We ran DFT (PBE) on magnesium zinc selenide (MgZnSe₂) in P3m1 (+0.5% uniaxial strain parallel to [1-100]) (remark: without LO-TO splitting) and found that its highest phonon wavenumber at q = 0 (without LO–TO splitting) is 282 cm-1.

We ran SevenNet-l3i5 (machine-learned potential) on ZrCdCSe in P3m1 (-1% uniaxial strain parallel to [0001]) (remark: without LO-TO splitting) and found that its highest phonon wavenumber at q = 0 (without LO–TO splitting) is 662 cm-1.

We ran MACE-MPA-0 (machine-learned potential) on cadmium manganese zinc sulfide (CdMn₂ZnS₄) in Pm (remark: not the ground state; without LO-TO splitting) and found that its highest phonon wavenumber at q = 0 (without LO–TO splitting) is 297 cm-1.

We ran MACE-MPA-0 (machine-learned potential) on intermetallic NbMnCoAl in F-43m (-1.5% equibiaxial strain in (001), other strain components zero) (remark: without LO-TO splitting) and found that its highest phonon wavenumber at q = 0 (without LO–TO splitting) is 348 cm-1.

When a sheet of TlGaS2 (+1% biaxial strain in its plane) is calculated with PET-MAD-S 1.6 (machine-learned potential) (remark: without LO-TO splitting), the highest phonon wavenumber at q = 0 (without LO–TO splitting) is 309 cm-1.

When barium calcium titanium oxide (BaCaTi₂O₆) in Imm2 is calculated with rigid-ion Morse (force field) (remark: doubtful; without LO-TO splitting), the highest phonon wavenumber at q = 0 (without LO–TO splitting) is 847 cm-1.

When ScNa₃F₂Br₄ in I4/mmm is calculated with PET-MAD-S 1.6 (machine-learned potential) (remark: without LO-TO splitting), the highest phonon wavenumber at q = 0 (without LO–TO splitting) is 544 cm-1.

We ran DFT (PBEsol) on BaAl2ZrO6 in R32 (remark: without LO-TO splitting) and found that its highest phonon wavenumber at q = 0 (without LO–TO splitting) is 750 cm-1.

Measurements on unstrained Bi2Te3 (R-3m) find a highest zone-centre phonon of 137.6 cm⁻¹ (4 K, Raman scattering). When bismuth telluride (Bi₂Te₃) in R-3m (biaxially strained by -1.6% in the (0001) plane) is calculated with GFN1-xTB (tight binding) (remark: without LO-TO splitting), the highest phonon wavenumber at q = 0 (without LO–TO splitting) is 181 cm-1.

We ran DFT (PBEsol) on yttrium scandium aluminum nitride (YSc₂Al₃N₆) in C2/m (+2% equibiaxial strain in (001), other strain components zero) (remark: without LO-TO splitting) and found that its highest phonon wavenumber at q = 0 (without LO–TO splitting) is 666 cm-1.

When a sheet of iron selenide (FeSe) is calculated with r2SCAN meta-GGA (remark: doubtful; without LO-TO splitting), the highest phonon wavenumber at q = 0 (without LO–TO splitting) is 339 cm-1.

We ran GFN1-xTB (tight binding) on gallium aluminum arsenide (Ga₄AlAs₅) in I-4 (remark: without LO-TO splitting) and found that its highest phonon wavenumber at q = 0 (without LO–TO splitting) is 317 cm-1.

We ran PET-OMat-S (machine-learned potential) on Nb5C6 in P63/mcm (remark: without LO-TO splitting) and found that its highest phonon wavenumber at q = 0 (without LO–TO splitting) is 678 cm-1.

When indium aluminum antimonide (InAlSb₂) in P-4m2 is calculated with DFT (PBEsol) (remark: without LO-TO splitting), the highest phonon wavenumber at q = 0 (without LO–TO splitting) is 309 cm-1.

When Cd₂SeTe in P-4m2 is calculated with PET-OMAD-S+D3(BJ) (machine-learned potential) (remark: without LO-TO splitting), the highest phonon wavenumber at q = 0 (without LO–TO splitting) is 182 cm-1.

When TiWSi4 in Amm2 is calculated with PET-OMat-S (machine-learned potential) (remark: without LO-TO splitting), the highest phonon wavenumber at q = 0 (without LO–TO splitting) is 411 cm-1.

When rock-salt TiN is calculated with r2SCAN+rVV10 (remark: without LO-TO splitting), the highest phonon wavenumber at q = 0 (without LO–TO splitting) is 531 cm-1.

When lithium copper indium selenide (LiCuIn₂Se₄) in I-4 (biaxially strained by -2.4% in the (001) plane) is calculated with PET-OMAD-S (machine-learned potential) (remark: without LO-TO splitting), the highest phonon wavenumber at q = 0 (without LO–TO splitting) is 385 cm-1.

Experiment gives KI (Fm-3m) a highest zone-centre phonon of 101 cm⁻¹ (film, far-infrared transmission). When rock-salt KI (-1.5% uniaxial strain parallel to [110]) is calculated with PBEsol+D3(BJ) (remark: without LO-TO splitting), the highest phonon wavenumber at q = 0 (without LO–TO splitting) is 120 cm-1.

We ran r2SCAN meta-GGA on CsCl-type RuSi ([001]–[110] shear strain: +2.4%) (remark: without LO-TO splitting) and found that its highest phonon wavenumber at q = 0 (without LO–TO splitting) is 265 cm-1.

When a sheet of tungsten sulfide (WS₂) (under an in-plane biaxial strain of +0.8%) is calculated with r2SCAN meta-GGA (remark: without LO-TO splitting), the highest phonon wavenumber at q = 0 (without LO–TO splitting) is 433 cm-1.

We ran SevenNet-l3i5 (machine-learned potential) on silver copper fluoride (AgCuF₂) in P4/mmm (remark: without LO-TO splitting) and found that its highest phonon wavenumber at q = 0 (without LO–TO splitting) is 260 cm-1.

When strontium zirconium ruthenium oxide (Sr₂ZrRuO₆) in I4/m is calculated with DFT (PBE) (remark: without LO-TO splitting), the highest phonon wavenumber at q = 0 (without LO–TO splitting) is 770 cm-1.

When calcium tin oxide (CaSnO₂) in P4mm (cell parameters taken from PbSnO₂) is calculated with SevenNet-l3i5+D3(BJ) (machine-learned potential) (remark: without LO-TO splitting), the highest phonon wavenumber at q = 0 (without LO–TO splitting) is 456 cm-1.